DFT results

trigonal Tl4MnS3 [P3m1] / DFT (r2SCAN) / calculated energy band gap: 0.1 eV
cubic Mn3SnH [Pm-3m] / DFT (r2SCAN) / calculated energy band gap: 0.0 eV
tetragonal Mn3Pt2 [I4/mmm] / DFT-PBE / calculated energy band gap: 0.0 eV
cubic Cs2TlGaF6 [Fm-3m] / hybrid DFT (HSE06) / calculated energy band gap: 6.1 eV
Ag3SBr [Pm-3m] / r²SCAN+rVV10 / calculated energy band gap: 1.4 eV; vs measured: Ag3SBr (cubic anti-perovskite, Pm-3m): band gap = 0.97 eV (film, photothermal deflection spectroscopy)
orthorhombic BaMnO2 [Ima2] / hybrid DFT (HSE06) / calculated energy band gap: 2.7 eV
orthorhombic LuTeF [Pnma] / DD-r²SCANH with spin-orbit coupling / calculated energy band gap: 2.9 eV
LiMgMn2Te4 [I-4] / DFT-PBE / calculated energy band gap: 0.0 eV
BaAuSeF [Cmme] / hybrid DFT (HSE06) / calculated energy band gap: 2.4 eV
rhombohedral TlNO3 (thallium(I) nitrate) [R3m] / hybrid DFT (HSE06) / calculated energy band gap: 4.9 eV
K2IrO3 [Immm] / DFT (r2SCAN) / calculated energy band gap: 0.0 eV
triclinic Si2H4Cl3 [P1] / r²SCAN+D4 / calculated energy band gap: 3.5 eV
orthorhombic barium disilicate / hybrid DFT (HSE06) / calculated energy band gap: 6.6 eV
HfW2O8 [P-3m1] / r²SCANh / calculated energy band gap: 5.1 eV
magnesium scandium sulfide thiospinel / r²SCAN+D3 / calculated energy band gap: 2.0 eV; vs measured: band gap = 3.0 eV (powder, 300 K, optical)
trigonal Lu2ThO4F2 [P-3m1] / hybrid DFT (HSE06) / calculated energy band gap: 6.6 eV
orthorhombic BaPb2F6 [Pnma] / PBE0 / calculated energy band gap: 6.5 eV
monoclinic Mn2(BF4)F3 [C2] / hybrid DFT (HSE06) / calculated energy band gap: 5.7 eV
orthorhombic Cs2SnSb2 [Ibam] / hybrid DFT (HSE06) / calculated energy band gap: 1.2 eV
orthorhombic Li3SbS4 (lithium thioantimonate) [Pmn21] / hybrid DFT (HSE06) / calculated energy band gap: 3.3 eV
Th3O4F4 [Cmmm] / PBE0 / calculated energy band gap: 6.3 eV
CaLaNS [Pnma] / hybrid DFT (HSE06) / calculated energy band gap: 2.2 eV
tetragonal Mg4TeSe3 [I-42m] / hybrid DFT (HSE06) / calculated energy band gap: 3.3 eV
KLaS2 [R-3m] / an optimally tuned hybrid with spin-orbit coupling / calculated energy band gap: 4.2 eV; vs measured: KLaS2 (R-3m): band gap = 3.82 eV (doped, band edge in photoluminescence excitation)